{"compound": "FeSi-type RhSi", "method": "DFT-PBEsol", "volume [Å³ per atom]": 13, "experiment": "RhSi (P21/c): volume 13.04 Å³/atom (diffraction)"}
{"compound": "ordered Hf₀.₂Zr₀.₈N", "space_group": "P6₃/mmc", "method": "DFT (r2SCAN)", "volume [Å³ per atom]": 12}